Simulation summary

## CdZn4S5 (R3m, No. 160)
PBEsol results
average volume per atom: 20.3 Å³ per atom

## In4AlP3As2 (R3m, No. 160), (0001) biaxial strain, ε = -2.4%
PBE results
average volume per atom: 25.5 Å³ per atom

## VOCl3 (P4_2/mnm, No. 136), at 1.5 GPa
r2SCAN+D3(BJ) results
average volume per atom: 18.9 Å³ per atom

## In2Ga3AlP6 (Cm, No. 8), +1.5% axial strain in the [010] direction
GFN1-xTB (tight binding) results
average volume per atom: 23.4 Å³ per atom

## PbCuHfO4 (I4mm, No. 107)
MACE-MPA-0 (machine-learned potential) results
average volume per atom: 13.8 Å³ per atom

## W7Mo (P-4m2, No. 115), +2% axial strain in the [110] direction
EAM (force field) results
average volume per atom: 16.7 Å³ per atom

## SbBN2 (R3m, No. 160), (0001) biaxial strain, ε = -1.6%
PBEsol results
average volume per atom: 10.2 Å³ per atom

## Ti6BSi2 (P-62m, No. 189), (0001) biaxial strain, ε = +0.8%
PBE results
average volume per atom: 14.8 Å³ per atom
expt.: unstrained Ti6BSi2 (P-62m): volume = 14.86 Å³/atom (diffraction)

## Al3P2As (P3m1, No. 156)
AM05 results
average volume per atom: 21.3 Å³ per atom

## GaB2N2P (P3m1, No. 156)
PET-OMAD-S (machine-learned potential) results
average volume per atom: 9.6 Å³ per atom

## In3GaN4 (P3m1)
PBEsol results
average volume per atom: 14.5 Å³ per atom

## D022 MoAl3, +0.8% axial strain in the [110] direction
EAM (force field) results
remark: doubtful: it relaxed to a cell whose proportions differ from the given one's by over 8%
average volume per atom: 17.1 Å³ per atom
expt.: unstrained MoAl3 (Cm): volume = 15.11 Å³/atom (diffraction)